Calculated properties

Calculations on a neutral In vacancy (next to 4 As) in In3Ga2As3Sb2 [I-4m2] (30-atom cell, from the pure elements) with r2SCAN+D4 yield a defect formation energy of 3.55 eV.

Calculations on a BaCuSb(11$\bar{2}$0) slab [P6$_{3}$/mmc] (thickness t = 6.8 Å) with hybrid DFT (HSE06) yield a calculated band gap of 0.99 eV.

Calculations on GdSF [P4/nmm] with r2SCAN-L yield a calculated widest gap near the Fermi level of 1.353 eV and a calculated gap between filled and empty levels of 1.353 eV. Experimentally, it has a band gap of 2.53 eV (optical absorption edge).

Calculations on Pd substituting for Ni (4-fold site) in Sr2IrNi3Sn4 [P-4m2] (1 in 12) with hybrid DFT (HSE06) yield a substitution energy of -1.16 eV.

With DFT (PBEsol), we obtain for a CaTaN$_{2}$(10$\bar{1}$0) slab [R$\bar{3}$m] (thickness t = 4.5 Å) a surface energy of 2.74 J/m².

With DFT (r2SCAN), we obtain for P substituting for Zn in ZnTe [F-43m] (1 in 16) a substitution energy of 3.93 eV.

Calculations on an O substitutional on N (site 6 of 7) in Hf$_{5}$ZrVN$_{7}$ [R3m] (4.76% O doping) with DFT (PBEsol) (remark: doubtful) yield a density of states within about 0.4 eV of the Fermi level of 0.376 states/eV per atom, a spin polarisation near the Fermi level of 3.63 %, a net spin moment of the cell of 0.416 μB and a largest spin moment on one atom of 0.973 μB.

With PBEsol+DMFT, we obtain for Cd substituting for In in Ba2RuInO6 [Fm-3m] (1 in 4) (remark: not the ground state) a largest lasting moment of a d shell in the paramagnet of 2.332 μB and a largest instantaneous moment of a d shell of 2.664 μB.

With DFT (PBEsol), we obtain for a neutral Sn vacancy in AuCu2Sn3 [R-3c] (24-atom cell) a density of states within about 0.4 eV of the Fermi level of 0.364 states/eV per atom.

Calculations on Ru substituting for Si in FeSi2 [P4/mmm] (1 in 16) with DFT (LDA) yield a density of states within about 0.4 eV of the Fermi level of 0.477 states/eV per atom.

With PET-MAD-S 1.6 (machine-learned potential), we obtain for Ca$_{6}$CuPtAu [P312] a volume of 32.9 Å³ per atom.

Calculations on a MnPt$_{5}$Ni$_{6}$(0 1 0) slab [Cmmm] (thickness t = 5.6 Å) with DFT (PBEsol) yield a work function of 5.33 eV.

With r2SCAN+D3(BJ)-ATM, we obtain for Mg substituting for Si in 3C-SiC [F-43m] (1 in 27) a substitution energy of 4.39 eV.

Calculations on a RbKBrI(1 1 0) slab [P4/mmm] (thickness t = 6.9 Å) with DFT (PBEsol) yield an electron affinity of 1.68 eV.

With PET-OMAD-S (machine-learned potential), we obtain for a MoCuAl$_{4}$(1 0 1) slab [P4/mmm] (thickness t = 10.1 Å) a surface energy of 1.37 J/m².

With DFT (r2SCAN), we obtain for a Bi substitutional on S in SrCuSF [P4/nmm] (on 1 of 8 sublattice sites) a lattice constant a of 3.983 Å, a lattice constant c of 8.787 Å, a mean distance from the doped site to its 4 nearest neighbours of 2.636 Å and a change in volume per atom of 3.913 %.

With r2SCAN+SOC, we obtain for a neutral missing Zr atom (14-fold site) in Zr$_{3}$Pd$_{5}$ [P4/mmm] (simulation box of 32 atoms) a density of states within about 0.4 eV of the Fermi level of 0.566 states/eV per atom.

With DFT (r2SCAN), we obtain for an Al substitutional on B in Mg$_{2}$B [P$\bar{3}$m1] (on 1 of 18 sublattice sites) a lattice constant a of 3.193 Å, a lattice constant c of 11.08 Å, a mean distance from the doped site to its 3 nearest neighbours of 2.038 Å and a change in volume per atom of 3.129 %.

With r2SCAN+SOC, we obtain for a Sb substitutional on P in Ga$_{2}$AlN$_{2}$P [P6$_{3}$mc] (on 1 of 6 sublattice sites) a density of states within about 0.4 eV of the Fermi level of 0.064 states/eV per atom.

With MACE-MPA-0 (machine-learned potential), we obtain for a Hg$_{2}$SeTe(1 1 0) slab [I$\bar{4}$2d] (thickness t = 9.0 Å) a surface energy of 0.10 J/m².

With BEEF-vdW, we obtain for the (110) surface of Zr3AlN [Cmcm] (6.4 Å film) a work function of 3.58 eV.

Calculations on Sn substituting for Ge in Ge2As2Te5 [P-3m1] (1 in 8) with DFT (LDA) (remark: doubtful: it includes the strain energy of another functional's geometry) yield a substitution energy of -0.25 eV.

Calculations on CsSnSb [P6$_{3}$mc] with WC yield a mean electron mass of 0.59 electron masses.

Calculations on a neutral missing Cu atom (next to 12 Cu) in AgCu$_{3}$ [P4/mmm] (simulation box of 32 atoms) with hybrid DFT (HSE06) yield a density of states within about 0.4 eV of the Fermi level of 0.234 states/eV per atom.

Calculations on a Se substitutional on As in InGaPAs [P222$_{1}$] (on 1 of 8 sublattice sites) with PET-OMat-S (machine-learned potential) yield a substitution energy of -0.35 eV.

Calculations on Rh3Ga [Pmmn] with DFT (PBEsol) yield a density of states within about 0.2 eV of the Fermi level of 0.918 states/eV per atom, a shear modulus (Hill average) of 76.49 GPa, a Young's modulus (Hill average) of 208.0 GPa, a Poisson's ratio (Hill average) of 0.360, a longitudinal speed of sound in a polycrystal of 5.497 km/s and a transverse speed of sound in a polycrystal of 2.573 km/s.

With DFT (r2SCAN), we obtain for a Pb substitutional on Sb in Ti$_{4}$CSb$_{2}$P [P$\bar{3}$m1] (on 1 of 8 sublattice sites) a lattice constant a of 3.394 Å, a lattice constant c of 13.23 Å, a mean distance from the doped site to its 6 nearest neighbours of 2.925 Å and a change in volume per atom of 0.453 %.

Calculations on a neutral missing Al atom (site 3 of 3) in Al$_{6}$PAs$_{5}$ [P$\bar{4}$m2] (simulation box of 48 atoms) with DFT (r2SCAN) (remark: doubtful: the cell, or its vacuum, may be too small for this result) yield a mean outward shift of the defect site's first shell of neighbours of 0.295 Å and a largest shift of a host atom of 0.743 Å.

With hybrid DFT (HSE06), we obtain for a BaPt$_{2}$InSn(0 1 0) slab [P2$_{1}$/m] (thickness t = 4.7 Å) a density of states within about 0.2 eV of the Fermi level of 0.379 states/eV per atom.

With DFT (PBEsol), we obtain for the (100) surface of CaMnF6 [C2/m] (7.8 Å film) an ionization potential of 8.19 eV.

Calculations on Ruddlesden-Popper Sr$_{2}$TiO$_{4}$ with HSE12s yield a calculated widest gap near the Fermi level of 3.829 eV and a calculated gap between filled and empty levels of 3.829 eV. Experiment gives it a band gap of 3.52 eV (powder, 295 K, diffuse reflectance).

Calculations on a NiAgCu$_{2}$(11$\bar{2}$0) slab [R$\bar{3}$m] (thickness t = 3.9 Å) with DFT (LDA) yield a calculated band gap of 0.00 eV.